Calculated properties

With r2SCAN, we obtain for Ir2Si (space group P2/m) a magnetic moment of 0.00 μB/atom. Calculations on NiAl₃Si₂O₁₀ (space group Pnn2) with r2SCAN yield a compression modulus of 150 GPa. Calculations on LaIr₅ (space group Imma) with r2SCAN yield a √⟨v_F²⟩ of 2.43 10⁵ m/s, an intraband plasma frequency for a-axis polarisation of 2.65 eV, an ωp,b of 2.63 eV and an ωp (E ∥ c) of 2.77 eV. With HSE06+D3, we obtain for Hg₂SiS₄ (space group I4̄2m) a ΔHf of -0.37 eV per atom. With r2SCAN, we obtain for KCoB₃O₆ (space group C222₁) a ΔHf of -2.23 eV per atom. Calculations on ordered Cs₀.₅Li₀.₅CuSi₂O₆ (space group C2/m) with r2SCAN+U yield a volume of 12.7 A^3/atom. With HSE06, we obtain for Yb₆Mg₂Sb₂Te₅ (space group R3̄m) a theoretical band-gap energy of 1.07 eV. With r2SCAN, we obtain for SrZnO₂ (strontium zinc oxide) (space group P3₁21) a shear modulus μ of 33 GPa and a Young's modulus of elasticity of 89 GPa. With r2SCAN, we obtain for Na₂₂Sb₇S₃₁ (space group P1) a ΔHf of -0.89 eV per atom. With r2SCAN, we obtain for CoPt₃Sn₄ (space group Cmce) a volume of 19.5 A^3/atom. As measured, HfTiO4 (orthorhombic alpha-PbO2 type, disordered, Pbcn) has a formation enthalpy of -2034 kJ/mol (powder, 298 K, oxide-melt solution calorimetry with tabulated oxide enthalpies). With r2SCAN+U, we obtain for ordered Hf₀.₅Ti₀.₅O₂ (space group Pmma) a ΔHf of -3.56 eV per atom. With r2SCAN, we obtain for RbYO2 (space group R-3m) a volume of 17.1 A^3/atom.